cubic Cr2 Ni1 Se4 (Fd$\bar{3}$m, #227); DFT (PBE) (remark: doubtful); mean atomic volume 19.5 Å³ per atom
bcc aluminium; EAM (force field); energy per atom referenced to the P63/mmc structure 89.33 meV atom⁻¹
orthorhombic B2 Co1 W2 (Immm, #71), +0.5% uniaxial strain along [100]; DFT (PBEsol); a-axis length 3.180 Å; b-axis lattice constant 4.522 Å; lattice constant c 7.038 Å; density ρ 14.71 g/cc; mean distance to the closest neighbouring atom 2.096 Å; smallest first-neighbour distance of boron 1.878 Å [experiment: B2 Co1 W2 (Immm): a = 3.177 Å (quoted experimental cell, on the paper's own axes)]
trigonal Mo1 Re1 Se3 Te1 (P3m1, #156), at 6 GPa; rev-vdW-DF2; magnetic moment 0.05 Bohr magnetons per atom
trigonal Al1 As1 In5 P5 (P3m1, #156), +0.8% uniaxial strain along [1-100]; PET-OMAD-S (machine-learned potential); mean atomic volume 25.1 Å³ per atom
trigonal Bi3 Se1 Te2 (P3m1, #156), -2.4% biaxial strain in the (0001) plane; PBE+D3(BJ); energy difference ΔE with respect to the unstrained lattice 8.130 meV atom⁻¹; mean biaxial stress (tension positive) -1.723 GPa
cubic Al1 Au3 (Pm$\bar{3}$m, #221); PET-OMAD-S (machine-learned potential); formation energy -0.21 eV atom⁻¹
trigonal LaYO$_{3}$ (lanthanum yttriate) (P3m1, #156), +1.5% biaxial strain in the (10-10) plane; DFT (PBE); electron band mass 1.04 m0
orthorhombic ordered Mo$_{0.75}$W$_{0.25}$Si$_{2}$ (Immm, #71); DFT (r2SCAN); mean atomic volume 13.4 Å³ per atom
hexagonal Se1 Te1 V1 (P$\bar{6}$m2, #187), -3.6% biaxial strain in the (0001) plane; rev-vdW-DF2; magnetic moment 0.30 Bohr magnetons per atom
SrNiSnH (P4/nmm); vdW-DF2 (remark: doubtful: it includes the strain energy of another functional's geometry); formation energy -0.40 eV atom⁻¹
rhombohedral ordered CdSe$_{0.5}$Te$_{0.5}$ (R3m, #160); AM05; calculated minimum vertical band gap 0.236 eV
monoclinic C2 V1 Zr1 (C2/m, #12), +0.8% uniaxial strain along [100]; DFT (r2SCAN); a-axis length 10.50 Å; b-axis lattice constant 3.145 Å; lattice constant c 5.423 Å; density ρ 6.251 g/cc; mean distance to the closest neighbouring atom 2.180 Å; smallest first-neighbour distance of carbon 2.154 Å
trigonal Ag1 Au1 Cu2 (P3m1, #156); DFT (PBEsol); formation energy 0.07 eV atom⁻¹
CuPbF6 (P-1), +2.25% shear strain between [001] and [100]; DFT (PBEsol); magnetic moment 0.12 Bohr magnetons per atom
face-centered cubic nickel, spins alternating (111) planes; DFT (PBEsol); maximum atom-resolved spin moment 0.222 μ_B; energy with respect to the ferromagnetically initialized state 58.88 meV per Ni atom [experiment: Ni (fcc, Fm-3m): ordered moment = 0.6 μB (for Ni, 0 K, neutron diffraction)]
Li8HfO6 (R-3); DFT (PBEsol); mean atomic volume 8.7 Å³ per atom
orthorhombic ordered Sn$_{0.4}$Si$_{0.1}$Ge$_{0.5}$ (Imm2, #44); MACE-MPA-0 (machine-learned potential); mean atomic volume 27.4 Å³ per atom
monoclinic ordered Ga$_{0.2}$In$_{0.8}$As (Cm, #8); DFT (r2SCAN); density ρ 5.502 g/cc; mean distance to the closest neighbouring atom 2.570 Å; a-axis length 14.11 Å; b-axis lattice constant 4.256 Å; lattice constant c 10.43 Å; conventional unit-cell parameter β 119.4 °
tetragonal ordered Cs$_{0.6}$K$_{0.4}$Cl (P4/mmm, #123), on the lattice of Cs3Rb2Cl5; DFT (PBE); calculated bandgap energy 4.70 eV
monoclinic Hf1 O8 Sr1 Ta2 (Cm, #8), +0.75% biaxial strain in the (001) plane; DFT (PBEsol); mean atomic volume 13.7 Å³ per atom
Zn2SSe (P-4m2), +2.4% biaxial strain in the (110) plane; Stillinger-Weber (force field); lowest ω$_{opt}$(Γ) (< 0 if imaginary) 137.2 cm^-1
cubic Be1 Ga1 Pt2 (Fm$\bar{3}$m, #225); DFT (PBEsol); lowest ω$_{opt}$(Γ) (< 0 if imaginary) 99.50 cm^-1
orthorhombic Cs4 Ga1 P4 V1 (I222, #23); DFT (r2SCAN) (remark: doubtful: it includes the strain energy of another functional's geometry); formation energy -0.58 eV atom⁻¹
PdNi7Ge7Si (Pm), +1.6% biaxial strain in the (001) plane; DFT (PBEsol); density of electronic states g(E) within roughly 0.4 eV on either side of the Fermi level 0.344 states/eV per atom
cubic Bi1 I6 K2 Li1 (Fm$\bar{3}$m, #225); DFT (PBEsol); density ρ 4.252 g/cc; mean distance to the closest neighbouring atom 3.155 Å; a-axis length 11.81 Å; average Li-site bond length (6 nearest neighbors) 2.881 Å
trigonal Ga6 N5 P1 (P31m, #157); DFT (PBEsol); calculated bandgap energy 1.30 eV
B1 indium mononitride, on the lattice of HfN; SevenNet-l3i5 (machine-learned potential) (remark: without LO-TO splitting); highest optical phonon frequency at Γ 378 cm^-1 [experiment: InN (F-43m): highest zone-centre phonon = 457 cm⁻¹ (film, Raman scattering)]
alpha-elemental iron, started as bcc; revPBE (remark: doubtful: it includes the strain energy of another functional's geometry); energy relative to hcp -138.4 meV atom⁻¹
TiSnS4, sheet, +4.8% biaxial strain in its plane; PET-MAD-S 1.6 (machine-learned potential); energy difference ΔE with respect to the unstrained lattice 45.42 meV atom⁻¹; avg. in-plane σ$_{2D}$ (tension > 0) 3.813 N/m
orthorhombic As1 B1 In1 Sb1 (Pmm2, #25), at 3 GPa; DFT (r2SCAN); calculated bandgap energy 0.00 eV
rock-salt copper monoxide; DFT (r2SCAN); density of electronic states g(E) within roughly 0.2 eV on either side of the Fermi level 0.720 states/eV per atom; average v$_{F}$ 4.705 10⁵ m/s